Simulation summary

Calculations on Ba4IrO6 (space group R-3c) with r2SCAN yield a lattice constant a of 10.25 Å and a c-axis length of 12.62 Å.

With PBEsol, we obtain for NaCeSe2 (space group R-3m) a lattice constant a of 4.234 Å, a c-axis length of 20.58 Å, a density of 5.004 g cm⁻³, an average distance from each atom to its closest neighbor of 2.961 Å and a min. internuclear distance of 2.934 Å. In the lab, it shows a = 4.303 Å (α-NaFeO2 type, hexagonal axes).

Calculations on FePt2Ni (space group C2/m) with r2SCAN yield a lattice constant a of 5.452 Å, a cell length b of 5.455 Å, a c-axis length of 3.639 Å, a density of 15.49 g cm⁻³, an average distance from each atom to its closest neighbor of 2.651 Å and a mean nearest-neighbour (NN) distance of nickel for a coordination number of 12 of 2.676 Å. Experiment gives FePt2Ni (ferronickelplatinum, P4/mmm) a density of 15.39 g/cm³ (calculated from X-ray cell).

With r2SCAN, we obtain for In6Ga2P2As5Te (space group P3m1) (two widely spaced dopants) a lattice constant a of 8.583 Å, a c-axis length of 13.82 Å and a minimum Te–Te separation of 5.849 Å.

With HSE06, we obtain for Ba4B2N4O (space group Cmce) a lattice constant a of 15.76 Å, a cell length b of 7.288 Å and a c-axis length of 7.317 Å. Experiment gives it a = 15.753, b = 7.291, c = 7.319 Å (diffraction, on the paper's own axes).

Calculations on fergusonite LuNbO4 (space group C2/c) with HSE06 yield a lattice constant a of 6.984 Å, a cell length b of 10.86 Å, a c-axis length of 5.040 Å, a density of 7.729 g cm⁻³, an average distance from each atom to its closest neighbor of 1.937 Å and a conventional-cell β of 131.7 deg. Measurements on LuNbO4 (C2/c) find a = 6.981, b = 10.827, c = 5.041 Å (single crystal, single-crystal X-ray diffraction, on the paper's own axes).

Calculations on Cu3SbTe4 (space group Pmn2_1) with r2SCAN yield a lattice constant a of 8.560 Å, a cell length b of 7.358 Å and a c-axis length of 7.074 Å.

With r2SCAN, we obtain for ZrNiSi (space group Imm2) a lattice constant a of 3.933 Å, a cell length b of 6.657 Å and a c-axis length of 6.872 Å.

With r2SCAN+rVV10, we obtain for 1T-platinum disulphide (space group P-3m1) a lattice constant a of 3.553 Å and a c-axis length of 5.118 Å. Experiment gives PtS2 (P-3m1) a = 3.537 Å (CdI2 type).

Calculations on zinc at the aluminum position (Zn_{Al}) in LaYGaAl (space group F-43m) (1 out of 16) with r2SCAN yield a lattice constant a of 7.384 Å, a doped-site bond distance d_avg, averaged over the 8 nearest neighbours of 3.175 Å and a per-atom volume change ΔV/V0 of -0.126 %.

With r2SCAN, we obtain for SiGe (space group P-4m2) a lattice constant a of 3.928 Å and a c-axis length of 11.08 Å.

Calculations on Y5Ag (space group P4/mmm) with r2SCAN yield a lattice constant a of 3.580 Å and a c-axis length of 14.19 Å.

With r2SCAN+D3(BJ), we obtain for B3N2As (space group R32) a lattice constant a of 4.412 Å and a c-axis length of 28.31 Å.

With r2SCAN, we obtain for CrTiWN3 (space group P3m1) a lattice constant a of 2.825 Å and a c-axis length of 8.153 Å.

Calculations on beryllium on a lattice site (Be_{Pt}) in platinum (Pt) (space group I4/mmm) (1 out of 36) with r2SCAN yield a lattice constant a of 2.771 Å, a c-axis length of 3.948 Å, a doped-site bond distance d_avg, averaged over the 12 nearest neighbours of 2.718 Å and a per-atom volume change ΔV/V0 of -0.928 %.

With r2SCAN, we obtain for fluorine at the oxygen position (F_{O}) (site 1 of 3) in Ba5Co5O14 (space group P-3m1) (1 out of 14) a lattice constant a of 5.666 Å, a c-axis length of 11.86 Å, an average distance from the dopant site to its nearest neighbor of 1.974 Å and a per-atom volume change ΔV/V0 of 0.873 %.

Calculations on MoMn2B4 (space group Immm) with r2SCAN yield a lattice constant a of 3.005 Å, a cell length b of 3.084 Å and a c-axis length of 12.89 Å.

Calculations on Sc10Sb3As3 (space group P-62m) with r2SCAN yield a lattice constant a of 8.199 Å and a c-axis length of 5.814 Å.

With PBEsol, we obtain for Ti2PdCu2Zn2 (space group R-3m) a lattice constant a of 4.242 Å, a c-axis length of 18.34 Å, a density of 8.018 g cm⁻³, an average distance from each atom to its closest neighbor of 2.502 Å and a min. internuclear distance of 2.470 Å.

Calculations on palladium at the rhodium position (Pd_{Rh}) in BaRhB (space group P4/nmm) (1 out of 8) with r2SCAN yield a lattice constant a of 3.901 Å, a c-axis length of 9.849 Å, a doped-site bond distance d_avg, averaged over the 4 nearest neighbours of 2.194 Å and a per-atom volume change ΔV/V0 of -0.445 %.

With r2SCAN+D3(BJ), we obtain for stibnite diantimony trisulfide (space group Pnma) a lattice constant a of 11.45 Å, a cell length b of 3.835 Å and a c-axis length of 11.20 Å. In the lab, it shows a = 11.299, b = 3.828, c = 11.214 Å (173 K, diffraction, on the paper's own axes).

With PBEsol, we obtain for a (10-10) thin film of ScAuSn (≈8-Å-thick layer, indices in the ordered crystal's lattice basis) a lattice constant a of 4.526 Å, a cell length b of 7.057 Å, an average distance from each atom to its closest neighbor of 2.756 Å and a height difference Δz between the highest and lowest atoms of 6.779 Å.

With r2SCAN, we obtain for silver at the calcium position (Ag_{Ca}) in CaScAuSe3 (space group P2_1/m) (1 out of 4) a lattice constant a of 7.993 Å, a cell length b of 3.930 Å, a c-axis length of 9.094 Å, a doped-site bond distance d_avg, averaged over the 7 nearest neighbours of 3.048 Å and a per-atom volume change ΔV/V0 of 1.805 %.

Calculations on Ca2SnSb2 (space group C2/m) with PBEsol yield a lattice constant a of 8.537 Å, a cell length b of 8.922 Å, a c-axis length of 4.366 Å, a density of 5.142 g cm⁻³, an average distance from each atom to its closest neighbor of 3.126 Å and a mean nearest-neighbour (NN) distance of calcium for a coordination number of 8 of 3.306 Å.

With r2SCAN, we obtain for Al8As7Sb (space group Cm) a lattice constant a of 13.45 Å, a cell length b of 4.061 Å and a c-axis length of 14.06 Å.

Calculations on Pb3SSe2 (space group P2_1/m) with r2SCAN yield a lattice constant a of 7.482 Å, a cell length b of 4.321 Å and a c-axis length of 10.58 Å.

With r2SCAN, we obtain for silicon at the carbon position (Si_{C}) in TiMnGaC (space group P-6m2) (1 out of 8) a lattice constant a of 3.076 Å and a doped-site bond distance d_avg, averaged over the 6 nearest neighbours of 2.344 Å.

Calculations on VFe2Pt9 (space group P4/mmm) with r2SCAN yield a lattice constant a of 3.889 Å and a c-axis length of 11.68 Å.

Calculations on mercury at the copper position (Hg_{Cu}) in Cu2Ga2STe3 (space group C2) (1 out of 8) with r2SCAN yield a lattice constant a of 13.08 Å, a cell length b of 5.931 Å, a c-axis length of 5.916 Å, a doped-site bond distance d_avg, averaged over the 4 nearest neighbours of 2.767 Å and a per-atom volume change ΔV/V0 of 3.180 %.

With HSE06, we obtain for vanadium at the silicon position (site 1 of 2) in silicon(IV) oxide (SiO2) (space group C2/c) (8.33% V-doped) a lattice constant a of 14.12 Å, a cell length b of 5.007 Å, a c-axis length of 9.000 Å, a doped-site bond distance d_avg, averaged over the 4 nearest neighbours of 1.761 Å and a per-atom volume change ΔV/V0 of 1.656 %.

Calculations on SrRh4Si3 (space group P4/mmm) with r2SCAN yield a lattice constant a of 4.051 Å and a c-axis length of 8.092 Å.

With r2SCAN, we obtain for bismuth at the lithium position (Bi_{Li}) in ferroelectric lithium metatantalate (space group R3c) (12.5% Bi-doped) a lattice constant a of 5.282 Å, a c-axis length of 13.78 Å, a doped-site bond distance d_avg, averaged over the 6 nearest neighbours of 2.388 Å and a per-atom volume change ΔV/V0 of 5.571 %.